{"formula": "Au1 Rh2 Sc3", "sg": "P3̄m1, #164", "xc": "rSCAN", "mean density of states in a window of roughly ±0.4 eV centred on E_F [states/eV per atom]": 0.592}
{"formula": "full-Heusler ScPt₂Sn", "xc": "DFT (PBEsol)", "ρ [g/cm³]": 13.19, "avg. NN distance r_NN [Å]": 2.829, "unit cell dimension a [Å]": 6.533, "avg. NN distance at the Pt site (8 neighbors) [Å]": 2.829, "experiment": "a = 6.514 Å (diffraction)"}
{"formula": "Nowotny–Juza lithium zinc phosphide", "case": "-1.5% uniaxial deformation along [001], cell otherwise fixed", "xc": "PET-MAD-S 1.6 (machine-learned potential)", "strain energy [meV per atom]": 1.480, "stress along the uniaxial loading direction (positive for tension) [GPa]": -2.037}
{"formula": "Pt3 Zr1", "sg": "P6₃/mmc, #194", "xc": "DFT (PBE)", "remark": "doubtful", "mean density of states in a window of roughly ±0.2 eV centred on E_F [states/eV per atom]": 0.205}
{"formula": "MgGeN2", "sg": "R-3m", "xc": "DFT (PBEsol)", "low-frequency dielectric constant": 22.0}
{"formula": "rock-salt BaS", "sg": "Fm-3m", "xc": "DFT (PBEsol)", "mean atomic volume [Å³/atom]": 31.7, "experiment": "volume = 32.58 Å³/atom (diffraction)"}
{"formula": "delafossite CuLaO₂", "xc": "r2SCAN meta-GGA", "mean atomic volume [Å³/atom]": 18.1, "experiment": "volume = 18.10 Å³/atom (diffraction)"}
{"formula": "rock salt scandium monoarsenide", "case": "ε_biax = -2.4% in the (001) plane", "xc": "r2SCAN meta-GGA", "room-temperature resistivity [uOhm cm]": 14.7, "experiment": "unstrained ScAs (Fm-3m): resistivity = 219 μΩ cm (powder, 300 K, four-lead)"}
{"formula": "Ba3 Mg1 S4", "sg": "Pm3̄m, #221", "xc": "DFT (PBE)", "remark": "doubtful: the cell and its end members may not have kept one structure", "mixing energy relative to MgS and BaS in the Fm3̄m structure [meV per atom]": 214.7}
{"formula": "vacancy-ordered double perovskite Rb2SnCl6", "sg": "Fm-3m", "xc": "HSE06@PBE", "theoretical E_gap [eV]": 3.87, "experiment": "optical gap = 4.42 eV (powder, diffuse reflectance)"}
{"formula": "α-germanium monotelluride", "case": "at 2 GPa", "xc": "SCAN", "mean atomic volume [Å³/atom]": 25.4, "experiment": "GeTe (Fm-3m) at ambient pressure: volume = 26.81 Å³/atom (diffraction)"}
{"formula": "Hf2ZrCN2", "sg": "P-3m1", "xc": "r2SCAN meta-GGA", "lowest zone-center optical phonon frequency (negative if imaginary) [1/cm]": 117.0}
{"formula": "Al3 Ni1 Pt1", "sg": "P3m1, #156", "xc": "DFT (PBEsol)", "bulk modulus [GPa]": 151}
{"formula": "rock salt calcium sulphide", "sg": "Fm3̄m, #225", "case": "ε_biax = -0.8% in the (111) plane", "xc": "DFT-LDA", "strain energy [meV per atom]": 1.140, "mean biaxial stress (tension positive) [GPa]": -1.018}
{"formula": "ordered Sc₀.₅In₀.₅N", "sg": "R3m, #160", "case": "at 10 GPa", "xc": "r²SCAN+rVV10", "mean atomic volume [Å³/atom]": 14.1}
{"formula": "Ir1 Ru1", "sg": "P3̄m1, #164", "xc": "r2SCAN meta-GGA", "bulk resistivity × MFP, basal plane [10⁻¹⁶ Ω m²]": 4.898, "ρ × λ parallel to the c axis [10⁻¹⁶ Ω m²]": 5.669}